* MnFePd3Ni3 (P-4m2): vdW-DF2 magnetic moment 1.22 μB per atom
* Fe2RuNi (#166): vdW-DF-cx magnetic moment 1.17 μB per atom
* sodium ferrite (#12): WC+U magnetic moment 0.00 μB per atom [experiment: NaFeO2 (R-3m): saturation moment per atom 1.25 μB (in a saturating field, pulsed-field magnetization to 25 T)]
* TiBiAl2O6 (#155): SCAN magnetic moment 0.10 μB per atom
* Fe2CoPd5 (P4/mmm), +0.75% biaxial strain in the (100) plane: WC magnetic moment 1.22 μB per atom
* HfVN2 (#123), -2.4% uniaxial deformation along [100]: r²SCAN (remark: not the ground state) magnetic moment 0.52 μB per atom
* MnCoNi6 (#123): optB88-vdW magnetic moment 1.09 μB per atom
* Mn2GeO5 (#36): r²SCAN magnetic moment 1.00 μB per atom
* Mn3NiN (P-4m2), +2.4% biaxial strain in the (001) plane: AM05 magnetic moment 0.00 μB per atom
* Co3Au3Sn2 (#166): LDA magnetic moment 0.43 μB per atom
* CoPd (#227): PBEsol magnetic moment 1.08 μB per atom [experiment: CoPd (alloy, Fm-3m): saturation moment per atom 1.165 μB (magnetic induction)]
* KTiHf2O6 (#12): PBE magnetic moment 0.10 μB per atom
* CaFe2S4 (#141): r²SCAN magnetic moment 0.00 μB per atom
* TiVO4 (#26): PBE magnetic moment 0.17 μB per atom
* MnPtNi2 (#25): PBEsol magnetic moment 1.24 μB per atom
* Ti4CrMoN6 (#12), +3.6% uniaxial deformation along [100]: HSE06 magnetic moment 0.22 μB per atom